Calculated properties

Sn3Si2GeO12 (space group P2) by LDA -> computed band-gap energy 1.81 eV
LiOH (space group P4/nmm), +1.5% uniaxial strain along [100] by GW (G₀W₀@PBE) -> computed band-gap energy 7.45 eV
MgO$_2$ (magnesium peroxide) (space group P4$_2$/mnm, #136) by PW91 -> computed band-gap energy 0.00 eV [experiment: MgO2 (Pa-3): optical gap 4.41 eV (nanostructure, UV-Vis absorption)]
NaO2 (space group P42/mnm) by rSCAN -> computed band-gap energy 0.00 eV
GeSnSe4, sheet, +1.6% biaxial strain in its plane by PBE -> computed band-gap energy 0.34 eV
SiO$_2$ (silica) (space group P6$_2$22, #180), +1% biaxial strain parallel to (10-10) by HSE06@PBE -> computed band-gap energy 7.47 eV [experiment: unstrained SiO2 (quartz, P3121): band gap 9.0 eV (approximate)]
Ti$_2$NbVO$_8$ (space group Pmmm, #47) by PBE -> computed band-gap energy 0.00 eV
ScGaO$_3$ (space group Cm, #8), at the lattice parameters of ScAlO$_3$ by PBEsol -> computed band-gap energy 3.07 eV
MgGeSi2N4 (space group I-4), at 16 GPa by r²SCAN -> computed band-gap energy 0.35 eV
Mg3Zn5O8 (space group P3m1), +3% shear strain between [11-20] and [0001] by PBE -> computed band-gap energy 1.29 eV
Cd$_2$HgSeTe$_2$ (space group P3m1, #156) by r²SCAN (remark: doubtful: the gap is so narrow that the bands may be crossed or inverted) -> computed band-gap energy 0.04 eV
In$_3$BP$_4$ (space group P-43m, #215), at 1 GPa by HSE06@PBE -> computed band-gap energy 1.10 eV
In2GaAlN4 (space group P3m1), -0.5% biaxial strain in the (0001) plane by HSE06@PBE -> computed band-gap energy 1.50 eV
InGa3Te4 (space group P3m1) by HSE06@PBE -> computed band-gap energy 0.63 eV
cubic BaTiO3 (space group Pm-3m) by PBE+SOC -> computed band-gap energy 1.65 eV [experiment: band gap 3.41 eV (thermal gap from high-temperature equilibrium conductivity (above 600 C), conductivity minimum vs PO2)]
Mn3AuZn2 (space group Cmmm), +0.8% uniaxial strain along [001] by PBEsol -> computed band-gap energy 0.00 eV